The (100) surface plane of Ir₂CoNi intermetallic (#119) (3.6 Å thick layer) was studied in DFT-HSE06 (remark: doubtful: it includes the strain energy of another functional's geometry), where its surface energy γ equals 1.51 J m-2.
The (001) surface of CoPSe (P213) (8.3 Å film) was studied in HSEsol, where its ionization potential (IP) equals 5.59 eV.
Within DFT-HSE06, the (11-20) surface of FeCN2 (P63/mmc) (4.6 Å film) (remark: not the ground state) is found to have a total magnetic moment per atom of 1.00 Bohr magnetons per atom.
Ag_Au in Sr₃Pt₇Au₂ intermetallic (#12) (site fraction 1/6) was studied in r2SCAN+SOC, where its density of electronic states g(E) within roughly 0.4 eV on either side of the Fermi level equals 0.499 states/eV per atom.
An atomically thin sheet of ordered W₀.₇₅Mo₀.₂₅S₂ (#6) (number of layers: 2) was studied in HSE06+D3(BJ), where its calculated VBM–CBM gap equals 1.82 eV. As measured, W0.75Mo0.25S2 (alloy, P63/mmc) has an optical gap of 1.9 eV (1 layer, reflectance contrast at room temperature).
The (001) surface plane of zirconium molybdenum germanide (ZrMoGe) (#62) (4.1 Å thick layer) was studied in vdW-DF2, where its density of electronic states g(E) within roughly 0.2 eV on either side of the Fermi level equals 1.033 states/eV per atom.
Cl_S (next to 3 Cu and 1 Ge) in Cu₂GeS₃ (#44) (site fraction 1/15) was studied in r2SCAN+D3(BJ)-ATM (remark: doubtful: it includes the strain energy of another functional's geometry), where its ΔE_sub equals 0.53 eV.
Sn3SiGe2N8 (Cm) was studied in SevenNet-l3i5+D3(BJ) (machine-learned potential), where its modulus of rigidity (Hill average) equals 102.9 GPa, its modulus of elasticity (Hill average) equals 264.1 GPa, its highest phonon frequency at q = 0 for the cell used in the calculation equals 797.0 cm^-1, its alloy formation enthalpy from the Imm2 parent compounds Sn₃Ge₃N₈ and Sn₃Si₃N₈ equals -10.17 meV/atom, its ν (Hill average) equals 0.283 and its calculated Vickers hardness (empirical relation) equals 15.54 GPa.
Within DFT-PBEsol, Mg₃Zr₂TaZn₃Sn₃ (#2) is found to have a density of electronic states g(E) within roughly 0.4 eV on either side of the Fermi level of 0.447 states/eV per atom, a modulus of rigidity (Hill average) of 56.87 GPa, a modulus of elasticity (Hill average) of 141.6 GPa, a highest phonon frequency at q = 0 for the cell used in the calculation of 309.5 cm^-1, an alloy formation enthalpy from the Pmmm parent compounds MgZrZnSn and MgTaZnSn of 1.886 meV/atom and a ν (Hill average) of 0.245.
Si₅C (#164) was studied in DFT-PBEsol, where its density of electronic states g(E) within roughly 0.4 eV on either side of the Fermi level equals 0.148 states/eV per atom.
The (112̄0) surface plane of magnesium scandium sulfide (MgScS₂) (#166) (3.6 Å thick layer) was studied in r2SCAN+rVV10, where its density of electronic states g(E) within roughly 0.2 eV on either side of the Fermi level equals 0.846 states/eV per atom.
Pd₂AuCuSn₄ intermetallic (#164) was studied in DFT-r2SCAN, where its unit-cell parameter a equals 4.139 angstrom, its lattice parameter c equals 10.95 angstrom, its ρ equals 9.689 g/cm3, its mean nearest-neighbor separation equals 2.700 angstrom and its shortest interatomic distance equals 2.628 angstrom.
Within DFT-HSE06, a neutral Ti vacancy (8-fold site) in Ti7Nb3Ga3Sb3 (P-62m) (32-atom cell) is found to have a density of electronic states g(E) within roughly 0.4 eV on either side of the Fermi level of 0.585 states/eV per atom.
Within DFT-PBEsol, AgCu₃ intermetallic (#74) is found to have a ΘD (elastic) of 316.2 K.
Within DFT-PBEsol, Ta₈Pt intermetallic (#69) is found to have a softest optical mode frequency at q = 0 (negative if unstable) of 92.02 cm^-1.
Within DFT-PBEsol, a (110) slab of Zr₄FeAg intermetallic (about 9 Å thick, with tantalum in place of the outermost zirconium) is found to have a density of electronic states g(E) within roughly 0.2 eV on either side of the Fermi level of 1.155 states/eV per atom.